Simulation summary

At the DFT-r2SCAN level, ordered Ga0.5Al0.5Sb (R3m, no. 160) shows a theoretical smallest direct gap of 0.696 eV.
At the PBE+U level, Ba4Sc2Ni2O9 (Fmmm) shows a largest spin moment on one atom of 1.580 μB.
According to AM05, Mn2RhCoGe2 (P-6m2, no. 187) has a theoretical band gap of 0.0 eV.
At the DFT-PBE level, hexagonal CrSi2 shows a volume of 12 Å³/atom. In the lab, CrSi2 (P6222) shows a volume of 12.02 Å³/atom (diffraction).
At the SevenNet-0 (machine-learned potential) level, Pb2ZrNbO6 (P4/mmm, no. 123) shows a formation energy of -2.2 eV/atom.
At the PBE+D3(BJ) level, AuSbPI (Pmc21) (at 2 GPa) shows a longest distance from Au to its first shell of neighbours of 2.845 Å and a change in volume of -2.947 %.
According to PET-OMAD-S (machine-learned potential), ordered Zr0.5Ti0.5Si (Pmc2_1, no. 26) (+1% strain along the [001] axis, no transverse cell relaxation) has an energy relative to the unstrained cell of 1.038 meV/atom and a uniaxial stress, positive in tension of 2.025 GPa.
According to DFT-PBE, PtMg2 (Fm-3m, no. 225) (remark: without LO-TO splitting) has a highest zone-center phonon of 269 cm-1.
At the PW91 level, PbSiGe2 (R3m, no. 160) shows a volume of 28 Å³/atom.
At the SevenNet-0 (machine-learned potential) level, BaPbZr2O6 (Pmm2) shows a lowest optical phonon at the zone centre (negative if imaginary) of 47.20 cm⁻¹.
At the DFT-PBEsol level, W3MoO12 (Amm2) shows a formation energy of -2.2 eV/atom.
According to DFT-HSE06, ZrS3 (P21/m) has a theoretical band gap of 1.9 eV. As measured, it has a band gap of 2.0 eV (roughly, at an unstated temperature).
At the DFT-PBEsol level, PtNi3Ga4 (R3, no. 146) shows a theoretical band gap of 0.0 eV.
At the DFT-PBEsol level, Mo3Si3C5 (Cm) shows a density of 6.410 g/cm³, a mean distance to the nearest neighbour of 1.915 Å, a lattice constant a of 4.765 Å, a lattice constant b of 9.475 Å, a lattice constant c of 5.336 Å and a β of the conventional cell of 111.7 °.
According to AM05, NiZnGa2 (P-3m1, no. 164) (P = 2 GPa) has a theoretical band gap of 0.0 eV.
At the DFT-PBEsol level, ordered PbHf0.5Zr0.5O3 (I4mm, no. 107) (biaxially strained by -1% in the (110) plane) shows a volume of 14 Å³/atom.
According to WC, LiHNb2O6 (R3, no. 146) (P = 6 GPa) has a volume of 9 Å³/atom.
At the AM05 level, ordered TiSi0.75Ge0.25 (P2/m, no. 10) (P = 15 GPa) shows a density of states within about 0.2 eV of the Fermi level of 0.524 states/eV per atom.
At the PET-OMat-S (machine-learned potential) level, MnFeC2O6 (R-3, no. 148) shows a bulk modulus of 101 GPa.
At the DFT-PBE level, YF3 (Pnma) (+1.5% biaxial strain in the (001) plane) shows a volume of 13 Å³/atom. In experiments on unstrained YF3 (Pnma), the volume is 11.96 Å³/atom (diffraction).
According to DFT-PBE, In3Al3P3Sb2As (Amm2, no. 38) has a formation energy of -0.3 eV/atom.
According to LDA (VWN), ordered AlTe0.5Se0.5 (R3m, no. 160) has a theoretical smallest direct gap of 1.094 eV.
According to PET-OMat-S (machine-learned potential), Cr3MoO12 (Cmmm, no. 65) has a lowest optical phonon at the zone centre (negative if imaginary) of -247.1 cm⁻¹.
At the DFT-PBEsol level, LaBi2AlO6 (R3) (at 7.5 GPa) shows a lattice constant a of 5.784 Å, a lattice constant c of 13.67 Å, a density of 8.550 g/cm³, a mean distance to the nearest neighbour of 2.038 Å and a mean distance from the Bi site to its first shell of neighbours of 2.344 Å.
According to DFT-PBEsol, Sc2GaAlO6 (Cm) (+3.6% biaxial strain in the (100) plane, other dimensions held) (remark: doubtful) has a hole mass (harmonic mean over directions) of 2.574 m_e.
At the DFT-PBEsol level, In4Ga2P3As3 (Cm, no. 8) (biaxially strained by -1% in the (001) plane) shows a volume of 25 Å³/atom.
According to DFT-r2SCAN, SnSi3 (P3m1) (remark: without LO-TO splitting) has a highest zone-center phonon of 486 cm-1.
According to TPSS, InAl2As2P (P3m1, no. 156) (remark: doubtful: it includes the strain energy of another functional's geometry) has a formation energy of -0.4 eV/atom.
According to DFT-PBEsol, W2Ti2SeSTe6 (Pm) (+0.75% biaxial strain in the (001) plane) has a density of states within about 0.4 eV of the Fermi level of 0.450 states/eV per atom.
According to DFT-PBE, ordered Cd0.5Zn0.5O (P3m1, no. 156) has a volume of 15 Å³/atom.
According to GW (G₀W₀@LDA), TiO2 (P4_2/nmc, no. 137) has a theoretical smallest direct gap of 3.907 eV. In the lab, TiO2 (anatase, I41/amd) shows a smallest direct gap of 3.5 eV.
At the DFT-PBE level, ordered Mg0.2Zn0.8O (R3m, no. 160) shows a lattice constant a of 3.271 Å, a lattice constant c of 39.95 Å, a density of 4.923 g/cm³ and a mean distance to the nearest neighbour of 1.998 Å.